{"compound": "Rb2KCu3P2", "space_group": "R-3m", "method": "r²SCAN+D3(BJ)", "remark": "doubtful: it includes the strain energy of another functional's geometry", "formation energy [eV/atom]": -0.4}
{"compound": "Pd2In", "space_group": "No. 12", "method": "DFT-r2SCAN", "formation energy [eV/atom]": -0.6, "experiment": "Pd2In (Pnma): formation enthalpy = -181.2 kJ/mol (powder, 320 K, liquid-tin solution calorimetry)"}
{"compound": "V4Co5Sb5", "space_group": "I-4", "method": "PET-OMat-S (machine-learned potential)", "formation energy [eV/atom]": -0.2}
{"compound": "CoCu3Al4", "space_group": "No. 123", "method": "DFT-r2SCAN", "formation energy [eV/atom]": -0.3}
{"compound": "ScP", "space_group": "No. 187", "method": "AM05", "formation energy [eV/atom]": -1.2, "experiment": "ScP (Fm-3m): formation enthalpy = -343 kJ/mol (298 K, Knudsen effusion at 1767-2209 K)"}
{"compound": "TaSn3Se8", "space_group": "No. 164", "method": "rev-vdW-DF2", "formation energy [eV/atom]": -0.4}
{"compound": "YRu", "space_group": "No. 194", "method": "r²SCAN-L", "formation energy [eV/atom]": -0.3}
{"compound": "stillwellite-type BaBPO5", "method": "DFT (LDA)", "formation energy [eV/atom]": -3.1}
{"compound": "ZrNbGe", "space_group": "P4/nmm", "method": "DFT-PBEsol", "formation energy [eV/atom]": -0.8}
{"compound": "LiCaCl3", "space_group": "No. 36", "method": "HSE06+D3(BJ)", "remark": "doubtful: it includes the strain energy of another functional's geometry", "formation energy [eV/atom]": -2.4}
{"compound": "PbTiAs2O8", "space_group": "P-3", "method": "optB86b-vdW", "formation energy [eV/atom]": -1.8}
{"compound": "Hf4CrCN4", "space_group": "I4mm", "method": "DFT-r2SCAN", "formation energy [eV/atom]": -1.6}